DFT results

NaBaAgSnSe4 (I-4) by r2SCAN -> cell parameter a 7.461 Å, lattice constant c 8.400 Å, ρ 4.992 g cm⁻³, mean nearest-neighbor separation 2.714 Å
Y6PdPtAg4 (I4/mmm) by BEEF-vdW -> ΔE_f -0.56 eV per atom
Al3B2P3As2 (R3m) by r2SCAN (remark: doubtful) -> electron effective mass 0.27 m₀
Nb3Au2 (I4/mmm), -2.4% biaxial strain in the (001) plane by LDA -> calculated bandgap 0.00 eV
Pb3CdTe4 (Pmmm), +2% biaxial strain in the (001) plane, other dimensions held by r2SCAN (remark: without LO-TO splitting) -> maximum zone-center phonon frequency (no LO-TO splitting) 111 cm-1
hexagonal HgO, (11-20) biaxial strain, ε = +3% by rVV10 -> total energy per atom referenced to zero strain 5.861 meV atom⁻¹, mean in-plane stress σ_∥ (positive = tensile) 1.841 GPa
KTaO3 (R-3) by LDA -> mean atomic volume 14.4 Å³/atom; vs experiment: KTaO3 (Pm-3m): volume 12.69 Å³/atom (298 K, diffraction)
TaTiSi2As2 (P4mm) by PBEsol+DMFT -> largest long-lived d-shell local moment in the paramagnetic state 0.066 μB, maximum equal-time d-shell moment 1.611 μB, quasiparticle mass enhancement 1.048
ZrTiC (C2/m) by PBEsol -> density of states within about 0.2 eV of the Fermi energy 0.607 states/eV per atom, unscreened plasma energy averaged over polarisation directions 3.318 eV, product of resistivity and electron mean free path, averaged over directions 15.28 10⁻¹⁶ Ω m²
CdZn2Se3 (P3m1) by HSE06 -> calculated bandgap 1.79 eV
Pt (Fm-3m) by r2SCAN -> mean atomic volume 15.3 Å³/atom; vs experiment: volume 15.08 Å³/atom (diffraction)
TiMoGe (P4/nmm) by PET-OMAD-S (machine-learned potential) -> second-order elastic constant C11 115.3 GPa, second-order elastic constant C12 270.3 GPa, second-order elastic constant C13 105.0 GPa, second-order elastic constant C33 336.3 GPa, second-order elastic constant C44 64.73 GPa
rhombohedral InSe, under +1.5% shear between [1-100] and [0001] by HSE06+D3 -> softest optical mode frequency at q = 0 (negative if unstable) 39.23 cm-1
Fr2TlGaCl6 (Fm-3m), fixed Fr2TlInCl6 cell by HSE06 -> calculated bandgap 3.88 eV
Co2NiGe2 (R3m), at 4 GPa by MACE-MPA-0 (machine-learned potential) (remark: without LO-TO splitting) -> maximum zone-center phonon frequency (no LO-TO splitting) 266 cm-1
ordered Mg0.5Zn0.25Cd0.25Te (I-4) by PBEsol -> ε_s 9.6